Computed values

thorium oxytelluride (ThOTe) (P4/nmm) | revPBE (remark: it relaxed far from the starting structure) | mean atomic volume: 33.7 Å3/atom; vs lab value: volume = 21.27 Å³/atom (100 K, diffraction)
B2 NiGa (Pm-3m) | vdW-DF-cx | mean atomic volume: 12.0 Å3/atom; vs lab value: volume = 12.09 Å³/atom (diffraction)
C14 HfMn2 (P6_3/mmc) | RPBE | mean atomic volume: 14.8 Å3/atom; vs lab value: volume = 14.79 Å³/atom (diffraction)
Ag2Nb(S2)(P2S6) (Pnma) | HSEsol | mean atomic volume: 20.8 Å3/atom; vs lab value: volume = 20.92 Å³/atom (diffraction)
C15 HoRh2 | r²SCAN0 | mean atomic volume: 16.9 Å3/atom; vs lab value: volume = 17.06 Å³/atom (diffraction)
antimony(III) fluoride (SbF3) (Ama2) | PBEsol | mean atomic volume: 16.3 Å3/atom; vs lab value: volume = 16.76 Å³/atom (diffraction)
Li2Pd3B (P4_332) | PBE+D3 | mean atomic volume: 12.6 Å3/atom; vs lab value: volume = 12.83 Å³/atom (diffraction)
Tl2SnS3 (C2/m) | HSE06 | mean atomic volume: 29.2 Å3/atom; vs lab value: volume = 27.15 Å³/atom (diffraction)
Li2ZnGe (F-43m) | optB88-vdW | mean atomic volume: 14.6 Å3/atom; vs lab value: volume = 14.28 Å³/atom (diffraction)
Pd2ZrGa (Fm-3m) | MACE-MPA-0 (a learned potential that was trained on PBE), at its own relaxed structure and not DFT's | mean atomic volume: 16.9 Å3/atom
cubic calcium titanium oxide | vdW-DF3-opt2 | mean atomic volume: 11.4 Å3/atom; vs lab value: CaTiO3 (Pnma): volume = 11.17 Å³/atom (298 K, diffraction)
tetraindium triselenide (In4Se3) (Pnnm) | vdW-DF2 | mean atomic volume: 33.1 Å3/atom
stannite CZGSe (I-42m) | HSEsol | mean atomic volume: 21.3 Å3/atom; vs lab value: volume = 21.73 Å³/atom (diffraction)
HfAu3 (Pmmn) | RPBE | mean atomic volume: 18.8 Å3/atom
rock salt chromium mononitride | r²SCANh | mean atomic volume: 8.9 Å3/atom; vs lab value: volume = 8.92 Å³/atom (diffraction)
Fe2CoGa (F-43m) | optB88-vdW | mean atomic volume: 11.7 Å3/atom; vs lab value: Fe2CoGa (Fm-3m): volume = 11.99 Å³/atom (diffraction)